- Ga4As3P in P-43m: r2SCAN+rVV10 BTE-calculated LTC along the a axis at 300 K using r2SCAN 39.43 W/(m K), component of the lattice thermal conductivity tensor along b at 300 K (DFT-r2SCAN, BTE) 39.43 W/(m K), κL along c at 300 K (r2SCAN-BTE) 39.43 W/(m K), phonon mean free path at 50% cumulative lattice thermal conductivity at 300 K (BTE, r2SCAN) 378.0 nm, direction-averaged phonon thermal conductivity of the isotopically pure crystal at 300 K from the Boltzmann transport equation with r2SCAN 40.13 W/(m K), four-phonon contribution to the total scattering rate of heat-carrying phonons at 300 K (BTE, r2SCAN) 9.0 %
- SrMg2F6 in P-31m: r²SCAN BTE-calculated LTC along the a axis at 300 K using r2SCAN 5.94 W/(m K), component of the lattice thermal conductivity tensor along b at 300 K (DFT-r2SCAN, BTE) 5.94 W/(m K), κL along c at 300 K (r2SCAN-BTE) 4.34 W/(m K), phonon mean free path at 50% cumulative lattice thermal conductivity at 300 K (BTE, r2SCAN) 19.2 nm, direction-averaged phonon thermal conductivity of the isotopically pure crystal at 300 K from the Boltzmann transport equation with r2SCAN 5.42 W/(m K), four-phonon contribution to the total scattering rate of heat-carrying phonons at 300 K (BTE, r2SCAN) 8.0 %
- TiGeO4 in Cmmm: r²SCAN BTE-calculated LTC along the a axis at 300 K using r2SCAN 12.90 W/(m K), component of the lattice thermal conductivity tensor along b at 300 K (DFT-r2SCAN, BTE) 16.59 W/(m K), κL along c at 300 K (r2SCAN-BTE) 27.57 W/(m K), phonon mean free path at 50% cumulative lattice thermal conductivity at 300 K (BTE, r2SCAN) 23.3 nm, direction-averaged phonon thermal conductivity of the isotopically pure crystal at 300 K from the Boltzmann transport equation with r2SCAN 19.32 W/(m K), four-phonon contribution to the total scattering rate of heat-carrying phonons at 300 K (BTE, r2SCAN) 6.3 %
- ordered In0.5Al0.5O in R-3m: r²SCAN (remark: without scattering by electrons; metallic, and in good metals electrons carry most of the heat; the lattice part leaves out scattering by electrons, so may be too high) BTE-calculated LTC along the a axis at 300 K using r2SCAN 42.49 W/(m K), component of the lattice thermal conductivity tensor along b at 300 K (DFT-r2SCAN, BTE) 42.49 W/(m K), κL along c at 300 K (r2SCAN-BTE) 24.46 W/(m K), direction-averaged phonon thermal conductivity of the isotopically pure crystal at 300 K from the Boltzmann transport equation with r2SCAN 36.55 W/(m K), maximum directional lattice thermal conductivity at 300 K from the Boltzmann transport equation with r2SCAN 42.49 W/(m K)
- wolframite-type ScNbO4 in P2/c: r²SCAN BTE-calculated LTC along the a axis at 300 K using r2SCAN 8.79 W/(m K), component of the lattice thermal conductivity tensor along b at 300 K (DFT-r2SCAN, BTE) 5.69 W/(m K), κL along c at 300 K (r2SCAN-BTE) 10.44 W/(m K), phonon mean free path at 50% cumulative lattice thermal conductivity at 300 K (BTE, r2SCAN) 22.7 nm, direction-averaged phonon thermal conductivity of the isotopically pure crystal at 300 K from the Boltzmann transport equation with r2SCAN 8.31 W/(m K), four-phonon contribution to the total scattering rate of heat-carrying phonons at 300 K (BTE, r2SCAN) 4.0 %
- Cd2SnGeP4 in I-4: r²SCAN BTE-calculated LTC along the a axis at 300 K using r2SCAN 13.96 W/(m K), component of the lattice thermal conductivity tensor along b at 300 K (DFT-r2SCAN, BTE) 13.96 W/(m K), κL along c at 300 K (r2SCAN-BTE) 12.96 W/(m K), phonon mean free path at 50% cumulative lattice thermal conductivity at 300 K (BTE, r2SCAN) 331.8 nm, direction-averaged phonon thermal conductivity of the isotopically pure crystal at 300 K from the Boltzmann transport equation with r2SCAN 14.23 W/(m K), four-phonon contribution to the total scattering rate of heat-carrying phonons at 300 K (BTE, r2SCAN) 14.8 %
- Ga4SnSb2Se in I-42m: r²SCAN BTE-calculated LTC along the a axis at 300 K using r2SCAN 10.34 W/(m K), component of the lattice thermal conductivity tensor along b at 300 K (DFT-r2SCAN, BTE) 10.34 W/(m K), κL along c at 300 K (r2SCAN-BTE) 8.70 W/(m K), phonon mean free path at 50% cumulative lattice thermal conductivity at 300 K (BTE, r2SCAN) 129.6 nm, direction-averaged phonon thermal conductivity of the isotopically pure crystal at 300 K from the Boltzmann transport equation with r2SCAN 9.97 W/(m K), four-phonon contribution to the total scattering rate of heat-carrying phonons at 300 K (BTE, r2SCAN) 11.6 %
- CaPo in Fm-3m: r²SCAN BTE-calculated LTC along the a axis at 300 K using r2SCAN 8.05 W/(m K), component of the lattice thermal conductivity tensor along b at 300 K (DFT-r2SCAN, BTE) 8.05 W/(m K), κL along c at 300 K (r2SCAN-BTE) 8.05 W/(m K), phonon mean free path at 50% cumulative lattice thermal conductivity at 300 K (BTE, r2SCAN) 72.0 nm, direction-averaged phonon thermal conductivity of the isotopically pure crystal at 300 K from the Boltzmann transport equation with r2SCAN 8.06 W/(m K), four-phonon contribution to the total scattering rate of heat-carrying phonons at 300 K (BTE, r2SCAN) 19.8 %
- SiS2 in P21/c: r2SCAN+D4 BTE-calculated LTC along the a axis at 300 K using r2SCAN 1.33 W/(m K), component of the lattice thermal conductivity tensor along b at 300 K (DFT-r2SCAN, BTE) 4.55 W/(m K), κL along c at 300 K (r2SCAN-BTE) 7.96 W/(m K), four-phonon contribution to the total scattering rate of heat-carrying phonons at 300 K (BTE, r2SCAN) 12.7 %, phonon mean free path at 50% cumulative lattice thermal conductivity at 300 K (BTE, r2SCAN) 19.2 nm, direction-averaged phonon thermal conductivity of the isotopically pure crystal at 300 K from the Boltzmann transport equation with r2SCAN 4.60 W/(m K)
- Zn2SnGeAs4 in I-4: r²SCAN BTE-calculated LTC along the a axis at 300 K using r2SCAN 15.49 W/(m K), component of the lattice thermal conductivity tensor along b at 300 K (DFT-r2SCAN, BTE) 15.49 W/(m K), κL along c at 300 K (r2SCAN-BTE) 16.18 W/(m K), phonon mean free path at 50% cumulative lattice thermal conductivity at 300 K (BTE, r2SCAN) 219.7 nm, direction-averaged phonon thermal conductivity of the isotopically pure crystal at 300 K from the Boltzmann transport equation with r2SCAN 16.11 W/(m K), four-phonon contribution to the total scattering rate of heat-carrying phonons at 300 K (BTE, r2SCAN) 8.6 %
- LiGaSe2 in I-42d: r2SCAN+rVV10 BTE-calculated LTC along the a axis at 300 K using r2SCAN 8.93 W/(m K), component of the lattice thermal conductivity tensor along b at 300 K (DFT-r2SCAN, BTE) 8.93 W/(m K), κL along c at 300 K (r2SCAN-BTE) 13.15 W/(m K), phonon mean free path at 50% cumulative lattice thermal conductivity at 300 K (BTE, r2SCAN) 135.8 nm, direction-averaged phonon thermal conductivity of the isotopically pure crystal at 300 K from the Boltzmann transport equation with r2SCAN 10.75 W/(m K), four-phonon contribution to the total scattering rate of heat-carrying phonons at 300 K (BTE, r2SCAN) 14.4 %
- CuBeGaSe3 in Cm: r2SCAN+rVV10 BTE-calculated LTC along the a axis at 300 K using r2SCAN 11.15 W/(m K), component of the lattice thermal conductivity tensor along b at 300 K (DFT-r2SCAN, BTE) 13.06 W/(m K), κL along c at 300 K (r2SCAN-BTE) 10.16 W/(m K), phonon mean free path at 50% cumulative lattice thermal conductivity at 300 K (BTE, r2SCAN) 165.0 nm, direction-averaged phonon thermal conductivity of the isotopically pure crystal at 300 K from the Boltzmann transport equation with r2SCAN 11.84 W/(m K), four-phonon contribution to the total scattering rate of heat-carrying phonons at 300 K (BTE, r2SCAN) 12.2 %
- Ga2PbTe in I-42d: r2SCAN+rVV10 (remark: without scattering by electrons; metallic, and in good metals electrons carry most of the heat; the lattice part leaves out scattering by electrons, so may be too high) BTE-calculated LTC along the a axis at 300 K using r2SCAN 4.79 W/(m K), component of the lattice thermal conductivity tensor along b at 300 K (DFT-r2SCAN, BTE) 4.79 W/(m K), κL along c at 300 K (r2SCAN-BTE) 3.95 W/(m K), direction-averaged phonon thermal conductivity of the isotopically pure crystal at 300 K from the Boltzmann transport equation with r2SCAN 4.54 W/(m K), maximum directional lattice thermal conductivity at 300 K from the Boltzmann transport equation with r2SCAN 4.79 W/(m K)
- La2CuInSe5 in Pnma: r²SCAN BTE-calculated LTC along the a axis at 300 K using r2SCAN 0.75 W/(m K), component of the lattice thermal conductivity tensor along b at 300 K (DFT-r2SCAN, BTE) 1.37 W/(m K), κL along c at 300 K (r2SCAN-BTE) 0.69 W/(m K), phonon mean free path at 50% cumulative lattice thermal conductivity at 300 K (BTE, r2SCAN) 11.2 nm, direction-averaged phonon thermal conductivity of the isotopically pure crystal at 300 K from the Boltzmann transport equation with r2SCAN 0.94 W/(m K), four-phonon contribution to the total scattering rate of heat-carrying phonons at 300 K (BTE, r2SCAN) 12.6 %
- Ag2InAlSe4 in I-4: r²SCAN BTE-calculated LTC along the a axis at 300 K using r2SCAN 0.68 W/(m K), component of the lattice thermal conductivity tensor along b at 300 K (DFT-r2SCAN, BTE) 0.68 W/(m K), κL along c at 300 K (r2SCAN-BTE) 0.58 W/(m K), phonon mean free path at 50% cumulative lattice thermal conductivity at 300 K (BTE, r2SCAN) 19.3 nm, direction-averaged phonon thermal conductivity of the isotopically pure crystal at 300 K from the Boltzmann transport equation with r2SCAN 0.65 W/(m K), four-phonon contribution to the total scattering rate of heat-carrying phonons at 300 K (BTE, r2SCAN) 35.1 %
- HgBeS2 in I-42d: r²SCAN BTE-calculated LTC along the a axis at 300 K using r2SCAN 2.16 W/(m K), component of the lattice thermal conductivity tensor along b at 300 K (DFT-r2SCAN, BTE) 2.16 W/(m K), κL along c at 300 K (r2SCAN-BTE) 1.81 W/(m K), phonon mean free path at 50% cumulative lattice thermal conductivity at 300 K (BTE, r2SCAN) 17.2 nm, direction-averaged phonon thermal conductivity of the isotopically pure crystal at 300 K from the Boltzmann transport equation with r2SCAN 2.05 W/(m K), four-phonon contribution to the total scattering rate of heat-carrying phonons at 300 K (BTE, r2SCAN) 25.3 %
- Cd4ZnSe5 in R3m: r2SCAN+rVV10 BTE-calculated LTC along the a axis at 300 K using r2SCAN 4.22 W/(m K), component of the lattice thermal conductivity tensor along b at 300 K (DFT-r2SCAN, BTE) 4.22 W/(m K), κL along c at 300 K (r2SCAN-BTE) 3.73 W/(m K), phonon mean free path at 50% cumulative lattice thermal conductivity at 300 K (BTE, r2SCAN) 87.5 nm, direction-averaged phonon thermal conductivity of the isotopically pure crystal at 300 K from the Boltzmann transport equation with r2SCAN 4.12 W/(m K), four-phonon contribution to the total scattering rate of heat-carrying phonons at 300 K (BTE, r2SCAN) 31.4 %
- ordered GeSe0.75S0.25 in P-1: r2SCAN+rVV10 BTE-calculated LTC along the a axis at 300 K using r2SCAN 4.95 W/(m K), component of the lattice thermal conductivity tensor along b at 300 K (DFT-r2SCAN, BTE) 4.83 W/(m K), κL along c at 300 K (r2SCAN-BTE) 2.08 W/(m K), phonon mean free path at 50% cumulative lattice thermal conductivity at 300 K (BTE, r2SCAN) 36.9 nm, direction-averaged phonon thermal conductivity of the isotopically pure crystal at 300 K from the Boltzmann transport equation with r2SCAN 4.15 W/(m K), four-phonon contribution to the total scattering rate of heat-carrying phonons at 300 K (BTE, r2SCAN) 9.0 %
- calcite-type InBO3 in R-3c: r²SCAN BTE-calculated LTC along the a axis at 300 K using r2SCAN 16.72 W/(m K), component of the lattice thermal conductivity tensor along b at 300 K (DFT-r2SCAN, BTE) 16.72 W/(m K), κL along c at 300 K (r2SCAN-BTE) 16.51 W/(m K), phonon mean free path at 50% cumulative lattice thermal conductivity at 300 K (BTE, r2SCAN) 53.5 nm, direction-averaged phonon thermal conductivity of the isotopically pure crystal at 300 K from the Boltzmann transport equation with r2SCAN 16.83 W/(m K), four-phonon contribution to the total scattering rate of heat-carrying phonons at 300 K (BTE, r2SCAN) 4.7 %
- Nd2O3 in R-3c: r²SCAN BTE-calculated LTC along the a axis at 300 K using r2SCAN 9.27 W/(m K), component of the lattice thermal conductivity tensor along b at 300 K (DFT-r2SCAN, BTE) 9.27 W/(m K), κL along c at 300 K (r2SCAN-BTE) 7.40 W/(m K), phonon mean free path at 50% cumulative lattice thermal conductivity at 300 K (BTE, r2SCAN) 81.0 nm, direction-averaged phonon thermal conductivity of the isotopically pure crystal at 300 K from the Boltzmann transport equation with r2SCAN 8.75 W/(m K), proportion of the scattering of heat-conducting phonons due to four-phonon processes at 300 K with the r²SCAN meta-GGA 4.09 %
- spinel AgIn5S8: r2SCAN+rVV10 BTE-calculated LTC along the a axis at 300 K using r2SCAN 2.45 W/(m K), component of the lattice thermal conductivity tensor along b at 300 K (DFT-r2SCAN, BTE) 2.45 W/(m K), κL along c at 300 K (r2SCAN-BTE) 2.45 W/(m K), phonon mean free path at 50% cumulative lattice thermal conductivity at 300 K (BTE, r2SCAN) 61.7 nm, direction-averaged phonon thermal conductivity of the isotopically pure crystal at 300 K from the Boltzmann transport equation with r2SCAN 2.46 W/(m K), four-phonon contribution to the total scattering rate of heat-carrying phonons at 300 K (BTE, r2SCAN) 10.7 %; vs observed: AgIn5S8 (alloy, Fd-3m): thermal conductivity 2.6 W/(m K) (300 K, absolute steady-state method)
- In2PbTe in I-42d: r2SCAN+rVV10 (remark: without scattering by electrons; metallic, and in good metals electrons carry most of the heat; the lattice part leaves out scattering by electrons, so may be too high) BTE-calculated LTC along the a axis at 300 K using r2SCAN 1.25 W/(m K), component of the lattice thermal conductivity tensor along b at 300 K (DFT-r2SCAN, BTE) 1.25 W/(m K), κL along c at 300 K (r2SCAN-BTE) 1.05 W/(m K), direction-averaged phonon thermal conductivity of the isotopically pure crystal at 300 K from the Boltzmann transport equation with r2SCAN 1.19 W/(m K), maximum directional lattice thermal conductivity at 300 K from the Boltzmann transport equation with r2SCAN 1.25 W/(m K)
- AlTe in P63/mmc: r2SCAN+rVV10 BTE-calculated LTC along the a axis at 300 K using r2SCAN 24.10 W/(m K), component of the lattice thermal conductivity tensor along b at 300 K (DFT-r2SCAN, BTE) 24.10 W/(m K), κL along c at 300 K (r2SCAN-BTE) 1.75 W/(m K), phonon mean free path at 50% cumulative lattice thermal conductivity at 300 K (BTE, r2SCAN) 100.8 nm, direction-averaged phonon thermal conductivity of the isotopically pure crystal at 300 K from the Boltzmann transport equation with r2SCAN 18.78 W/(m K), four-phonon contribution to the total scattering rate of heat-carrying phonons at 300 K (BTE, r2SCAN) 15.8 %
- Cu2CdSiTe2S2 in C2: r²SCAN BTE-calculated LTC along the a axis at 300 K using r2SCAN 3.61 W/(m K), component of the lattice thermal conductivity tensor along b at 300 K (DFT-r2SCAN, BTE) 3.91 W/(m K), κL along c at 300 K (r2SCAN-BTE) 3.87 W/(m K), phonon mean free path at 50% cumulative lattice thermal conductivity at 300 K (BTE, r2SCAN) 136.1 nm, direction-averaged phonon thermal conductivity of the isotopically pure crystal at 300 K from the Boltzmann transport equation with r2SCAN 3.80 W/(m K), four-phonon contribution to the total scattering rate of heat-carrying phonons at 300 K (BTE, r2SCAN) 13.2 %
- β-ZnMoO4: r²SCAN BTE-calculated LTC along the a axis at 300 K using r2SCAN 3.59 W/(m K), component of the lattice thermal conductivity tensor along b at 300 K (DFT-r2SCAN, BTE) 1.86 W/(m K), κL along c at 300 K (r2SCAN-BTE) 5.29 W/(m K), phonon mean free path at 50% cumulative lattice thermal conductivity at 300 K (BTE, r2SCAN) 6.3 nm, direction-averaged phonon thermal conductivity of the isotopically pure crystal at 300 K from the Boltzmann transport equation with r2SCAN 3.61 W/(m K), four-phonon contribution to the total scattering rate of heat-carrying phonons at 300 K (BTE, r2SCAN) 10.7 %
- HfAsTe in Immm: r2SCAN+rVV10 (remark: without scattering by electrons; metallic, and in good metals electrons carry most of the heat; the lattice part leaves out scattering by electrons, so may be too high) BTE-calculated LTC along the a axis at 300 K using r2SCAN 14.56 W/(m K), component of the lattice thermal conductivity tensor along b at 300 K (DFT-r2SCAN, BTE) 15.27 W/(m K), κL along c at 300 K (r2SCAN-BTE) 10.83 W/(m K), direction-averaged phonon thermal conductivity of the isotopically pure crystal at 300 K from the Boltzmann transport equation with r2SCAN 14.28 W/(m K), maximum directional lattice thermal conductivity at 300 K from the Boltzmann transport equation with r2SCAN 15.27 W/(m K)
- BaTi2O5 in Pnma: r²SCAN BTE-calculated LTC along the a axis at 300 K using r2SCAN 2.67 W/(m K), component of the lattice thermal conductivity tensor along b at 300 K (DFT-r2SCAN, BTE) 5.34 W/(m K), κL along c at 300 K (r2SCAN-BTE) 3.54 W/(m K), phonon mean free path at 50% cumulative lattice thermal conductivity at 300 K (BTE, r2SCAN) 25.7 nm, direction-averaged phonon thermal conductivity of the isotopically pure crystal at 300 K from the Boltzmann transport equation with r2SCAN 3.87 W/(m K), four-phonon contribution to the total scattering rate of heat-carrying phonons at 300 K (BTE, r2SCAN) 4.8 %; vs observed: BaTi2O5 (C2): thermal conductivity 0.0302 W/(cm K) (328.3 K)
- InSnS3 in P-31m: r2SCAN+rVV10 BTE-calculated LTC along the a axis at 300 K using r2SCAN 5.68 W/(m K), component of the lattice thermal conductivity tensor along b at 300 K (DFT-r2SCAN, BTE) 5.68 W/(m K), κL along c at 300 K (r2SCAN-BTE) 1.17 W/(m K), phonon mean free path at 50% cumulative lattice thermal conductivity at 300 K (BTE, r2SCAN) 61.1 nm, direction-averaged phonon thermal conductivity of the isotopically pure crystal at 300 K from the Boltzmann transport equation with r2SCAN 4.21 W/(m K), four-phonon contribution to the total scattering rate of heat-carrying phonons at 300 K (BTE, r2SCAN) 7.9 %
- LT-TiPtGe: r²SCAN BTE-calculated LTC along the a axis at 300 K using r2SCAN 27.06 W/(m K), component of the lattice thermal conductivity tensor along b at 300 K (DFT-r2SCAN, BTE) 27.06 W/(m K), κL along c at 300 K (r2SCAN-BTE) 27.06 W/(m K), phonon mean free path at 50% cumulative lattice thermal conductivity at 300 K (BTE, r2SCAN) 168.0 nm, direction-averaged phonon thermal conductivity of the isotopically pure crystal at 300 K from the Boltzmann transport equation with r2SCAN 27.96 W/(m K), four-phonon contribution to the total scattering rate of heat-carrying phonons at 300 K (BTE, r2SCAN) 3.0 %
- quartz-type GaPO4: r²SCAN BTE-calculated LTC along the a axis at 300 K using r2SCAN 2.43 W/(m K), component of the lattice thermal conductivity tensor along b at 300 K (DFT-r2SCAN, BTE) 2.43 W/(m K), κL along c at 300 K (r2SCAN-BTE) 4.55 W/(m K), phonon mean free path at 50% cumulative lattice thermal conductivity at 300 K (BTE, r2SCAN) 27.2 nm, direction-averaged phonon thermal conductivity of the isotopically pure crystal at 300 K from the Boltzmann transport equation with r2SCAN 3.14 W/(m K), four-phonon contribution to the total scattering rate of heat-carrying phonons at 300 K (BTE, r2SCAN) 38.7 %
- MgAl2GeN4 in I-42m: r²SCAN BTE-calculated LTC along the a axis at 300 K using r2SCAN 93.57 W/(m K), component of the lattice thermal conductivity tensor along b at 300 K (DFT-r2SCAN, BTE) 93.57 W/(m K), κL along c at 300 K (r2SCAN-BTE) 90.02 W/(m K), phonon mean free path at 50% cumulative lattice thermal conductivity at 300 K (BTE, r2SCAN) 191.7 nm, direction-averaged phonon thermal conductivity of the isotopically pure crystal at 300 K from the Boltzmann transport equation with r2SCAN 104.77 W/(m K), four-phonon contribution to the total scattering rate of heat-carrying phonons at 300 K (BTE, r2SCAN) 1.4 %
- ScGeTe4 in Cmc21: r2SCAN+D4 (remark: without scattering by electrons; metallic, and in good metals electrons carry most of the heat; the lattice part leaves out scattering by electrons, so may be too high) BTE-calculated LTC along the a axis at 300 K using r2SCAN 3.25 W/(m K), component of the lattice thermal conductivity tensor along b at 300 K (DFT-r2SCAN, BTE) 0.47 W/(m K), κL along c at 300 K (r2SCAN-BTE) 1.02 W/(m K), direction-averaged phonon thermal conductivity of the isotopically pure crystal at 300 K from the Boltzmann transport equation with r2SCAN 1.60 W/(m K), maximum directional lattice thermal conductivity at 300 K from the Boltzmann transport equation with r2SCAN 3.25 W/(m K)